Calculated properties

Calculations on ordered Hg0.5Zn0.5S (P3m1) with PBE+D3(BJ) yield a bulk modulus of 63 GPa.
With GGA-PBE, we obtain for hexagonal CsMgCl3 (P63/mmc) (+0.5% biaxial strain in the (0001) plane) a lowest optical phonon at the zone centre (negative if imaginary) of 28.97 cm⁻¹, a mean electronic relative permittivity of 2.607, a long-wavelength refractive index (mean over directions) of 1.615 and a birefringence (extraordinary less ordinary index) of 0.018.
With WC+U, we obtain for MnSr2TeO6 (C2/m) a largest spin moment on one atom of 4.520 μB.
Calculations on ordered ZrTa0.5Nb0.5Si2 (P2/m) (under biaxial strain of +2% in the (100) plane) with GGA-PBEsol yield a density of states within about 0.2 eV of the Fermi level of 0.550 states/eV per atom, an energy relative to the unstrained cell of 3.672 meV/atom and a mean in-plane stress, positive in tension of 1.818 GPa.
Calculations on NaCd4P3 (R-3m) with PET-OMat-S (machine-learned potential) (remark: without LO-TO splitting) yield a highest zone-center phonon frequency of 259 cm⁻¹.
With LDA, we obtain for ordered Rb0.5Na0.5PbCl3 (P4/mmm) (under 6 GPa pressure) a density of 4.425 g/cm³, a mean distance to the nearest neighbour of 2.791 Å, a shortest distance from Cl to its first shell of neighbours of 2.627 Å, a longest distance from Cl to its first shell of neighbours of 2.752 Å and a change in volume of -16.75 %.
With GGA-PBE, we obtain for a sheet of GaS a calculated band gap of 2.35 eV.
When HfSiO4 (zircon type (hafnon), I41/amd) is measured, the density is 6.97 g/cm³ (synthetic). Calculations on HfSiO4 (Cmmm) with GGA-PBE yield a lattice constant a of 6.371 Å, a lattice constant b of 6.563 Å, a lattice constant c of 2.971 Å, a density of 7.232 g/cm³, a mean distance to the nearest neighbour of 1.862 Å and a shortest distance from Si to its first shell of neighbours of 1.781 Å.
With r2SCAN+SOC, we obtain for a sheet of GaSe an electron affinity of 3.60 eV.
Calculations on a sheet of WTe2 (-0.8% in-plane biaxial strain) with Stillinger-Weber (force field) (remark: without LO-TO splitting) yield a highest zone-center phonon frequency of 264 cm⁻¹.
Calculations on Cu8Ag6PtNi (Pm) (under biaxial strain of -1.2% in the (010) plane) with GGA-PBEsol yield a volume of 13.5 Å³ per atom.
Calculations on CdHgSnS4 (I-4) with GGA-PBE yield a hole mass (harmonic mean over directions) of 0.384 m_e.
Calculations on AlAgTa6 (Pm-3) (under biaxial strain of -0.75% in the (001) plane) with PET-OMat-S (machine-learned potential) yield an energy relative to the unstrained cell of 2.234 meV/atom and a mean in-plane stress, positive in tension of -2.684 GPa.
Calculations on W3MoO12 (P4) with PET-OMat-S (machine-learned potential) yield a lowest optical phonon at the zone centre (negative if imaginary) of -137.2 cm⁻¹.
Calculations on ordered In0.6Al0.4P (Imm2) with MACE-MPA-0 (machine-learned potential) yield a formation energy of -0.39 eV per atom.
With GGA-PBEsol, we obtain for Ga2InScO6 (P-3m1) a lowest optical phonon at the zone centre (negative if imaginary) of 95.26 cm⁻¹.
Calculations on 14H-SiC (P3m1) (-0.8% uniaxial strain along [11-20]) with Tersoff (force field) yield an energy relative to the unstrained cell of 1.018 meV/atom and a uniaxial stress, positive in tension of -4.048 GPa.
With rigid-ion Morse (force field), we obtain for cuprite (Cu2O) (+4.5% shear deformation between [001] and [110]) a lowest optical phonon at the zone centre (negative if imaginary) of -39.39 cm⁻¹.
With r²SCAN, we obtain for Ti7CN6 (R-3m) a volume of 9.6 Å³ per atom.
Experimentally, unstrained NiFe (alloy, Fm-3m) has an ordered moment of 2.6 μB (for Fe, neutron diffuse scattering). With LDA, we obtain for tetrataenite (NiFe) (under biaxial strain of +2% in the (001) plane) a density of states within about 0.2 eV of the Fermi level of 0.672 states/eV per atom, a mean Fermi velocity of 4.315 10⁵ m/s, a spin polarisation near the Fermi level of -32.22 %, a largest spin moment on one atom of 2.499 μB, an energy relative to the unstrained cell of 6.894 meV/atom and a mean in-plane stress, positive in tension of 5.734 GPa.
With GGA-PBE, we obtain for HfSnGe2 (R3m) a formation energy of 0.25 eV per atom.
When unstrained RuSrO3 (orthorhombic perovskite, Pnma) is measured, the saturation moment per atom is 0.28 μB. With r²SCAN, we obtain for RuSrO3 (I4/mcm) (under biaxial strain of -3% in the (001) plane) a net magnetic moment of 0.40 μB per atom.
With PBE+D3(BJ), we obtain for TaInCl8 (P2) (under biaxial strain of +1.5% in the (010) plane) a lattice constant a of 5.995 Å, a lattice constant b of 7.720 Å, a lattice constant c of 6.182 Å, a density of 3.402 g/cm³, a mean distance to the nearest neighbour of 2.346 Å and a shortest distance from Ta to its first shell of neighbours of 2.264 Å.
Calculations on LuIn3 (Pm-3m) with PW91 yield a density of states within about 0.2 eV of the Fermi level of 0.408 states/eV per atom, a shear modulus (Hill average) of 21.80 GPa, a Young's modulus (Hill average) of 57.73 GPa, an elastic constant C11 of 82.51 GPa, an elastic constant C12 of 40.83 GPa and an elastic constant C44 of 22.46 GPa.